Computed values

Within DSH, C₄H₇BrINS₂ [Cc] (external pressure of 12 GPa) is found to have a theoretical band gap Eg of 3.88 eV.
Within MACE-MPA-0+D3(BJ) (machine-learned potential), KCN [R3m] is found to have a volume per atom of 18.8 Å^3/atom.
CH₃I [P2₁/c] was studied in HSEsol, where its theoretical band gap Eg equals 4.33 eV.
Sn₃Co₇ [C2/m] was studied in DFT-HSE06, where its net spin moment equals 1.15 μB per atom.
Within DFT-PBEsol, Hg₂Cd₃S₅ [Imm2] ((001) plane strained biaxially by +1.5%, remaining dimensions unchanged) (remark: doubtful: the gap is so narrow that the bands may be inverted) is found to have a hole effective mass (harmonic mean over directions) of 0.112 m_0.
Within DFT-PBEsol, CrMo₂HfN₄ [P6̄m2] (P6̄m2 atomic arrangement with 14% mixed pairs) is found to have a mass density of 10.11 g/cc, a nearest-neighbor distance averaged over all atoms of 2.132 Å, a cell parameter a of 2.863 Å and a c of 22.14 Å.
Within SCAN+rVV10, InSH [Pm] (-2% uniaxial strain along [001]) is found to have a hole effective mass (harmonic mean over directions) of 2.435 m_0.
MoTa₆ [I4/mmm] ((110) in-plane biaxial strain of -4.5%) was studied in SCAN+rVV10, where its DOS near EF (about ±0.2 eV) equals 1.109 states/eV per atom.
Hf2TaSe6 [C2/m] was studied in rev-vdW-DF2, where its mean distance d_avg of the 6 nearest atoms from the Ta site equals 2.618 Å.
Within DFT-HSE06, PtNb [Pm3̄m] (remark: doubtful: it includes the strain energy of another functional's geometry) is found to have a ΔEf of -0.32 eV/atom.
C₂H₆Hg₂O₆S₂ [C2/c] (external pressure of 6 GPa) was studied in DFT (LDA), where its electron effective mass m* equals 0.72 m_0.
Cd5Hg3S8 [P3m1] (P3m1 order with 38% unlike pairs) was studied in BEEF-vdW, where its energy measured from that of the P3m1 ordering with an unlike-pair fraction of 25% equals 0.366 meV per atom.
Within OFR2, Au5Cd [P-62m] (on the lattice of Au5Zn) is found to have a DOS near EF (about ±0.2 eV) of 0.268 states/eV per atom.
Within SCAN, Fe₅Ge [P3̄m1] is found to have a DOS near EF (about ±0.2 eV) of 0.601 states/eV per atom, a spin polarization near the Fermi level of -44.85 % and a largest atomic spin magnetic moment of 2.683 μ_B.
Within PET-OMat-S (machine-learned potential), ZrNbCr2Ge2 [P4mm] is found to have a ΔEf of -0.37 eV/atom.
Within N12, SnNi₂U [Fm3̄m] is found to have a DOS near EF (about ±0.2 eV) of 1.592 states/eV per atom, a mean Fermi velocity ⟨vF⟩ of 1.483 10⁵ m/s, a G_VRH of 47.14 GPa, a VRH-averaged elastic modulus E of 127.8 GPa, an elastic tensor component C11 of 241.8 GPa and an elastic tensor component C12 of 101.2 GPa.
Ni₄MnY [F4̄3m] was studied in r2SCAN+rVV10, where its net spin moment equals 0.93 μB per atom.
Ni3InSnS2 [R-3m] (-0.75% biaxial strain in the (0001) plane) was studied in DFT-PBEsol, where its volume per atom equals 15.4 Å^3/atom.
Within PET-MAD-S 1.6 (machine-learned potential), Ti5Pt [Cmmm] (+1% uniaxial strain along [010]) is found to have a volume per atom of 16.6 Å^3/atom.
Within DFT-r2SCAN, PdTi₂ZrSi₄ [Pm] ((010) in-plane biaxial strain of +0.8%) is found to have a maximum first-shell bond length around titanium of 3.039 Å and a perpendicular strain ε⊥ along the (010) normal of -0.675 %.
MnCuO₂ [P1̄] ((001) in-plane biaxial strain of +2%) was studied in DFT-r2SCAN, where its volume per atom equals 11.8 Å^3/atom. When unstrained MnCuO2 (C2/m) is measured, the volume is 11.38 Å³/atom (diffraction).
K4Au4SnGe [C2] was studied in DFT-PBEsol, where its ΔEf equals -0.25 eV/atom.
Within HSEsol, CsCl-type SnTe is found to have a volume per atom of 27.4 Å^3/atom. In the lab, SnTe (Fm-3m) shows a volume of 31.45 Å³/atom (diffraction).
Within DFT-PBEsol, Cu2Al3 [P-3m1] (+1.6% biaxial strain in the (10-10) plane) is found to have a volume per atom of 14.8 Å^3/atom.